1. ordered Mg0.75Zn0.25O (space group Cmmm), +3.6% (001) biaxial strain, out-of-plane dimension fixed: SCAN0 calculated energy band gap 5.79 eV
2. Zr2TiSiO8 (space group Imm2): TM (remark: doubtful: it includes the strain energy of another functional's geometry) heat of formation -3.12 eV/atom
3. Sr2Cd3O5 (space group Immm), cell parameters taken from Sr2Zn3O5: DFT (LDA) electronic density of states near the Fermi level (within about 0.2 eV) 0.134 states/eV per atom
4. Ba2TcH7 (space group Cm), under +2.25% shear between [001] and [010]: DFT-HSE06 calculated minimum direct band gap 2.849 eV, strain energy per atom 0.212 meV atom⁻¹, shear stress τ 0.212 GPa
5. In4AsPSb2 (space group I-4), -1% uniaxial strain along [001]: Hartree-Fock V/N 31.8 A^3/atom
6. rocksalt PbSe (space group Fm-3m), under +3.6% shear between [001] and [110]: PET-OMat-S (machine-learned potential) (remark: without LO-TO splitting) maximum zone-center phonon frequency (no LO-TO splitting) 37 1/cm; vs measured: unstrained PbSe (Fm-3m): zone-centre TO phonon 5.4 meV (far-infrared reflection)
7. Na2BaSiSe4 (space group I-42m): DFT-PBEsol heat of formation -1.16 eV/atom
8. TiRh3 (space group Pm-3m), +1.5% uniaxial strain along [001]: rMS-RPBEl calculated energy band gap 0.00 eV; vs measured: unstrained TiRh3 (Pm-3m): band gap 0 eV (a metal, no gap)
9. GaAl3N4 (space group R3m): DFT-PBEsol static dielectric constant ε_0 9.0
10. YSc2InN4 (space group Pmmm), +0.75% biaxial strain in the (010) plane: sX-LDA calculated energy band gap 1.46 eV
11. LuTaO4 (space group Cmcm): DFT-PBEsol (remark: doubtful) hole eff. mass (directional harmonic avg.) 2.281 m0
12. 4H-ZnS (space group P63mc), under uniaxial strain of +1% in the [11-20] direction: Stillinger-Weber (force field) V/N 19.8 A^3/atom; vs measured: unstrained ZnS (4-layer polytype, P63mc): volume 19.81 Å³/atom (diffraction)